According to PET-OMat-S+D3(BJ) (machine-learned potential), F [I4/m] (at 4 GPa) has a volume of 13 Å3/atom.

According to DFT-LDA, Co<sub>4</sub>CdIn<sub>3</sub> [P4/mmm, no. 123] has an average DOS within approximately ±0.2 eV of the Fermi level of 0.657 states/eV per atom.

At the BEEF-vdW level, Au<sub>4</sub>In [I4/m, no. 87] shows an average DOS within approximately ±0.2 eV of the Fermi level of 0.299 states/eV per atom.

At the HSE06+D3 level, CO2 [Pa-3] (at 1 GPa) shows a calculated min. direct gap of 8.684 eV.

According to HSE, Tl<sub>3</sub>MnCl<sub>5</sub> [I4/mcm, no. 140] has a maximum site-projected spin moment of 4.471 μB.

As measured, C (Fd-3m) has a density of 3.52 g/cm³ (diamond, natural) and a = 3.567 Å (diamond, natural diamond). According to HSE, C [Fd-3m] has a ρ of 3.573 g/cc, a mean nearest-neighbour distance of 1.536 Å, a lattice constant a of 3.548 Å and a minimum distance from C to any other atom of 1.536 Å.

According to rVV10, Rh<sub>5</sub>Co [P-3m1, no. 164] has a minimum optical phonon frequency ω<sub>min</sub> at the Γ point (imaginary modes negative) of 68.66 1/cm.

At the r²SCAN level, SrZn5 [F-43m] shows a calculated band gap of 0.0 eV.

At the GGA-PBEsol level, Fe<sub>7</sub>Al<sub>2</sub> [P-3m1, no. 164] (at 10 GPa) shows a lattice constant a of 3.935 Å, a c-axis lattice parameter of 7.206 Å, a ρ of 7.646 g/cc, a mean nearest-neighbour distance of 2.358 Å, a longest Fe bond length in the first coordination shell of 2.789 Å and a volume strain ε<sub>V</sub> of -5.296 %.

At the GGA-PBEsol level, Ir<sub>3</sub>Pt<sub>9</sub>Al<sub>4</sub> [Amm2, no. 38] shows a volume of 14 Å3/atom.

According to HSEsol, TiSn<sub>2</sub>S<sub>6</sub> [P-31m, no. 162] has a calculated min. direct gap of 1.092 eV.

According to GGA-PBEsol, AgGa<sub>2</sub>PSe<sub>2</sub> [I-4m2, no. 119] has a calculated band gap of 0.2 eV.

At the GGA-PBEsol level, LaMnPtGe2 [I-4m2] (-2% biaxial strain in the (001) plane) shows an ε<sub>zz</sub> (z normal to the (001) plane) of 2.015 %.

According to GGA-PBEsol, tetragonal CsCd4N2As [P4/mmm] (on the lattice of CsZn4N2As) has a calculated band gap of 0.0 eV.

At the HSE level, AgNa<sub>2</sub>VSe<sub>4</sub> [I-42m, no. 121] shows an average electron effective mass of 1.35 mₑ.

According to PET-OMat-S (machine-learned potential), RhAgNiAl<sub>5</sub> [P3m1, no. 156] has a volume of 16 Å3/atom.

At the r2SCAN+D4 level, C<sub>22</sub>H<sub>18</sub>B<sub>2</sub> [P2<sub>1</sub>/c, no. 14] (at 8 GPa) shows an average electron effective mass of 1.25 mₑ.

At the r²SCAN level, PbMn2F6 [P-31m] (on the lattice of PbCo2F6) (remark: doubtful) shows a calculated band gap of 2.6 eV.

At the GGA-PBEsol level, In<sub>5</sub>AlNAs<sub>5</sub> [Cm, no. 8] shows a formation energy from the elements of -0.2 eV/atom.

According to HSE, Li<sub>8</sub>TeSe<sub>3</sub>O<sub>16</sub> [P2, no. 3] has a volume of 10 Å3/atom.

At the PET-OMat-S (machine-learned potential) level, Sc<sub>3</sub>FeSn [Pm-3m, no. 221] shows a polycrystalline shear modulus in the Voigt-Reuss-Hill approximation of 28.45 GPa, a modulus of elasticity (Hill average) of 74.53 GPa, a ν (Hill average) of 0.310, a polycrystalline longitudinal elastic wave velocity v<sub>l</sub> of 4.702 km/s, a S-wave velocity of the polycrystalline material of 2.469 km/s and a Debye temperature (elastic) of 293.3 K.

At the PET-MAD-S 1.6 (machine-learned potential) level, ordered AlP<sub>0.5</sub>As<sub>0.5</sub> [P4/mmm, no. 123] shows a bulk elastic modulus of 95 GPa.

Measurements on TiAu2 (I4/mmm) find a volume of 16.74 Å³/atom (diffraction). According to GGA-PBEsol, TiAu2 [P6/mmm] has a volume of 17 Å3/atom.

At the HSE level, LiCdInTe<sub>2</sub>Se [P1, no. 1] (P1 configuration, 50% heteroatomic pairs) shows an energy relative to the ordered Cm structure of 25.25 meV per atom.

At the HSE06+BSE level, GaVO4 [Cmcm] (+1.5% uniaxial strain along [100]) shows a binding energy E<sub>b</sub> of the lowest-energy direct exciton of 1.101 eV, an energy of the first bright exciton of 3.929 eV and a real part of the complex refractive index at 589 nm with excitonic effects of 2.156.

At the HSE level, Nb2CoAl3 [R-3m] shows a minimum optical phonon frequency ω<sub>min</sub> at the Γ point (imaginary modes negative) of 106.6 1/cm.

Experiment gives ZnO (P63mc) a band gap of 3.2 eV (bulk). According to HSE, ZnO [Pm-3m, no. 221] (remark: doubtful) has a calculated min. direct gap of 2.145 eV.

According to PET-MAD-S 1.6 (machine-learned potential), La<sub>2</sub>Au<sub>6</sub>Al [P-3m1, no. 164] has a bulk elastic modulus of 93 GPa.

According to r2SCAN+rVV10, TiMo<sub>2</sub>NbTe<sub>8</sub> [Pmm2, no. 25] has a volume of 26 Å3/atom.

According to MACE-MPA-0 (machine-learned potential), ordered Ta<sub>0.5</sub>Nb<sub>0.5</sub>Co [P2<sub>1</sub>/m, no. 11] has a bulk elastic modulus of 214 GPa.

According to r²SCAN, NbV<sub>2</sub>C [Cmcm, no. 63] has an index of refraction n for 589 nm light of 3.996, an index of refraction n for 193 nm light of 1.627 and a k at 193 nm of 2.582.

At the GGA-PBEsol level, Cu<sub>3</sub>CS<sub>4</sub> [I-42m, no. 121] ([001] axis strained uniaxially by +1%) (remark: doubtful: the average over energy may be far from the value at the Fermi level itself, and can even change the other way) shows an average DOS within approximately ±0.2 eV of the Fermi level of 0.614 states/eV per atom.